{"formula": "rhombohedral BaHgF4 (barium mercury fluoride)", "sg": "R-3m, No. 166", "xc": "GGA-PBEsol", "elastic stiffness constant C33 [GPa]": 109.2, "elastic stiffness constant C44 [GPa]": 23.54, "VRH Poisson's ratio": 0.450}
{"formula": "orthorhombic RuV4TaO12 (ruthenium vanadium tantalum oxide)", "sg": "Cmmm, No. 65", "xc": "r²SCAN", "remark": "doubtful: it includes the strain energy of another functional's geometry", "heat of formation [eV atom⁻¹]": -2.52}
{"formula": "tetragonal YScN2 (yttrium scandium nitride)", "sg": "P4/mmm, No. 123", "xc": "LDA", "frequency of the lowest Γ-point optical mode (negative values denote imaginary frequencies) [cm^-1]": -150.2}
{"formula": "In2GaAlO6", "sg": "P-6m2", "xc": "PBE+D3(BJ)", "remark": "without LO-TO splitting", "highest phonon wavenumber at q = 0 (without LO–TO splitting) [cm^-1]": 727}
{"formula": "CuAlO2", "sg": "P4mm", "xc": "MACE-MPA-0 (machine-learned potential)", "frequency of the lowest Γ-point optical mode (negative values denote imaginary frequencies) [cm^-1]": -262.4}
{"formula": "tetragonal Li2PdH4 (lithium palladium hydride)", "sg": "I4/mmm, No. 139", "xc": "GGA-PBE", "m_e* [m_0]": 0.35}
{"formula": "trigonal Zn4Ta2O9 (zinc tantalum oxide)", "sg": "P-3c1, No. 165", "case": "-1.5% biaxial strain parallel to (0001)", "xc": "r²SCAN", "hole effective mass (harmonic mean over directions) [m_0]": 1.467, "strain energy E_s [meV/atom]": 5.442, "half-trace of the in-plane stress tensor (compression negative) [GPa]": -5.266}
{"formula": "B1 PbTe", "xc": "PET-OMat-S (machine-learned potential)", "V/N [Å³ per atom]": 35.5, "experimental value": "volume = 33.60 Å³/atom (diffraction)"}
{"formula": "cubic ordered NaTa0.5Nb0.5O3", "sg": "Fm-3m, No. 225", "xc": "r²SCAN", "lattice parameter a [Å]": 7.896, "mass density [g/cc]": 5.611, "average nearest-neighbor distance [Å]": 2.137}
{"formula": "trigonal WReS2Se2", "sg": "P3m1, No. 156", "xc": "rev-vdW-DF2", "V/N [Å³ per atom]": 19.0}
{"formula": "rhombohedral Mo-Cu compound MoCu", "sg": "R-3m, No. 166", "xc": "GGA-PBEsol", "DOS within ~0.2 eV of E_F [states/eV per atom]": 0.717, "mean carrier speed at the Fermi energy [10⁵ m/s]": 5.829, "elastic stiffness constant C11 [GPa]": 290.9, "elastic stiffness constant C12 [GPa]": 274.7, "elastic stiffness constant C13 [GPa]": 102.9, "elastic stiffness constant C33 [GPa]": 374.3}
{"formula": "ScNbO4", "sg": "P-4m2", "xc": "revPBE", "remark": "doubtful: it includes the strain energy of another functional's geometry", "heat of formation [eV atom⁻¹]": -2.76}
{"formula": "rhombohedral MgSeO", "sg": "R3, No. 146", "xc": "r²SCAN", "hole effective mass (harmonic mean over directions) [m_0]": 1.168}
{"formula": "NbRu3O8", "sg": "Cmmm", "xc": "GFN1-xTB (tight binding)", "V/N [Å³ per atom]": 10.7}
{"formula": "monoclinic TiSi2O6", "sg": "C2, No. 5", "case": "ε = +1.6% along [010], all other strain components zero", "xc": "LDA", "calculated E_g (direct) [eV]": 4.301}
{"formula": "orthorhombic ZrWGe2Si2", "sg": "Amm2, No. 38", "xc": "r²SCAN", "DOS within ~0.2 eV of E_F [states/eV per atom]": 0.330}
{"formula": "orthorhombic YSc2In2N5 (yttrium scandium indium nitride)", "sg": "Cmmm, No. 65", "xc": "r²SCAN", "heat of formation [eV atom⁻¹]": -1.21}
{"formula": "trigonal Nb-Mo compound NbMo2", "sg": "P-3m1, No. 164", "xc": "GGA-PBEsol", "remark": "without LO-TO splitting", "highest phonon wavenumber at q = 0 (without LO–TO splitting) [cm^-1]": 240}
{"formula": "InAlSb2", "sg": "P-4m2", "xc": "MACE-MPA-0+D3(BJ) (machine-learned potential)", "remark": "without LO-TO splitting", "highest phonon wavenumber at q = 0 (without LO–TO splitting) [cm^-1]": 294}
{"formula": "tetragonal ordered Mg0.75Zn0.25O", "sg": "P4/mmm, No. 123", "xc": "rigid-ion Morse (force field)", "VRH shear modulus G [GPa]": 103.5, "modulus of elasticity (Hill average) [GPa]": 258.8, "energy relative to the Pm-3m phase [meV/atom]": -0.59}
{"formula": "trigonal TaNbMoP3 (tantalum niobium molybdenum phosphide)", "sg": "P3m1, No. 156", "xc": "GGA-PBE", "remark": "doubtful: it includes the strain energy of another functional's geometry", "heat of formation [eV atom⁻¹]": -0.87}
{"formula": "rhombohedral InCu3S3 (indium copper sulfide)", "sg": "R-3, No. 148", "xc": "GGA-PBEsol", "mass density [g/cc]": 5.588, "average nearest-neighbor distance [Å]": 2.367, "lattice parameter a [Å]": 6.516, "length of lattice vector c [Å]": 19.48, "mean distance d_avg of the 6 nearest atoms from the In site [Å]": 2.685}
{"formula": "cubic MoC (molybdenum carbide)", "sg": "F-43m, No. 216", "xc": "GGA-PBEsol", "remark": "without LO-TO splitting", "highest phonon wavenumber at q = 0 (without LO–TO splitting) [cm^-1]": 579}
{"formula": "orthorhombic ordered Si0.5Ge0.5", "sg": "Pmna, No. 53", "case": "applied [100]–[010] shear of +1.5%", "xc": "B3PW91", "calculated E_g (direct) [eV]": 1.607}